Formula & Space group & Case & Method & Remark & Computed band gap [eV] & experiment \\
\hline
BePdF$_6$ & R$\bar{3}$ & -3.6% (0001) biaxial strain, out-of-plane dimension fixed & PBE & - & 1.57 & - \\
HfPt3Si4 & Pm & +0.8% uniaxial strain along [100] & r2SCAN & - & 0.00 & - \\
WMoSe4 & P-3m1 & +3% biaxial strain in the (0001) plane & GFN1-xTB (tight binding) & - & 0.55 & Mo0.5W0.5Se2 (monolayer, P63/mmc): optical gap 1.65 eV (monolayer, 12 K, photoluminescence) \\
Mg$_3$Ag$_4$In & R$\bar{3}$m & (0001)-plane biaxial strain: +1% & revTPSS & - & 0.00 & - \\
PtIrSi$_2$ & Pm & - & WC & - & 0.00 & - \\
InGa$_2$Al$_2$P$_5$ & R3m & - & SCAN & - & 1.52 & - \\
BaSrSnPbO$_6$ & Pmm2 & - & r2SCAN & doubtful & 0.19 & - \\
Sc2GaN3 & P-3m1 & - & HSE06 & - & 1.88 & - \\
ordered GaP$_{0.25}$Sb$_{0.75}$ & Pmm2 & - & PBE0 & - & 1.50 & - \\
Li2ClBr & R-3m & +0.75% shear strain between [1-100] and [0001] & LDA & - & 5.18 & - \\
Cd$_2$Mg$_6$S$_5$Se$_3$ & P3m1 & (0001)-plane biaxial strain: +3% & PBE+D3(BJ) & - & 1.48 & - \\
In$_3$GaSe$_2$S$_2$ & P3m1 & +3% (0001) biaxial strain, out-of-plane dimension fixed & HSE06@PBE & - & 0.80 & - \\
Nb$_3$MoO$_8$ & Cmmm & - & r2SCAN & - & 0.00 & - \\
AuAl$_4$ & Ccce & - & PBEsol & - & 0.00 & - \\
InAlO$_3$ & R3m & (10$\bar{1}$0)-plane biaxial strain: -1.5% & HSE06@PBE & - & 3.69 & - \\
ordered Sc$_{0.5}$In$_{0.5}$N & C2/m & - & PBE & - & 1.28 & - \\